covellite CuS (P63/mmc) / DFT (r2SCAN) / average volume per atom: 17 Å³/atom [observed: volume = 16.97 Å³/atom (diffraction)]
Zr₆CO₂ (P3̄1m) / DFT (r2SCAN) / shear modulus: 68 GPa / Young's modulus of elasticity: 180 GPa
La₃Rh₉SiB₅ (P6̄m2) / DFT (r2SCAN) / formation energy per atom: -0.8 eV per atom
Cd₆InSb₄I₃ (I4̄m2) / Boltzmann equation in r2SCAN+rVV10 / coherence fraction κC/(κP + κC) at 300 K from r2SCAN BTE calculations: 13.00 % / lattice thermal conductivity anisotropy ratio κ_max/κ_min at 300 K (BTE, r2SCAN): 1.75 / lattice contribution to the thermal conductivity along the least conducting axis at 300 K, calculated by solving the BTE with the r²SCAN functional: 0.57 W/(m K) / average frequency-normalised phonon linewidth at 300 K (Boltzmann transport, r2SCAN): 5.60 % / isotropically averaged lattice contribution to the thermal conductivity at 300 K (vdW-corrected r2SCAN): 0.86 W/(m K)
Ba₂Cu₃O₅ (Cmmm) / Boltzmann equation in the hybrid HSE06 (remark: without scattering by spins) / ratio of largest to smallest principal lattice thermal conductivity at 300 K from the phonon Boltzmann equation at the HSE06 level: 2.14 / phonon thermal conductivity κph in the direction where it is lowest, from the Boltzmann equation with HSE06 at 300 K: 3.15 W/(m K) / mean phonon thermal conductivity at 300 K from Boltzmann transport with the HSE06 hybrid functional: 4.99 W/(m K)
MnFe₂Rh₃ (P3̄m1) / DFT (r2SCAN) / computed E_gap: 0.0 eV
Sc4CO3 (R-3m) / DFT (r2SCAN) / ⟨ε2^inter⟩ (λ = 800–2500 nm): 13.5 / volume-normalized absorption cross-section of a small spherical particle in water, averaged over λ = 700–1350 nm: 12.8 μm² per μm³ / volume-normalized absorption cross-section of a small spherical particle in water, averaged over λ = 400–700 nm: 36.9 μm² per μm³
MgOsMo₃O₈ (P6₃mc), temperature: 300 / Boltzmann equation in PET-MAD, on a structure that the potential relaxed and DFT didn't / MLIP-BTE fraction of phonon thermal conductivity arising from intermode tunneling at 300 K: 3.41 % / 4ph share of the total scattering rate of heat-carrying phonons at 300 K (phonon BTE with an ML potential): 2.5 % / phonon MFP at 50% of cumulative κL at 300 K from the Boltzmann transport equation with an MLIP: 50.0 nm / lattice thermal conductivity κa at 300 K (Boltzmann transport, ML potential): 10.03 W/(m K) / b-axis lattice thermal conductivity at 300 K (machine-learned interatomic potential, phonon BTE): 10.03 W/(m K) / phonon thermal conductivity along the c axis at 300 K from the BTE with an ML potential: 4.41 W/(m K)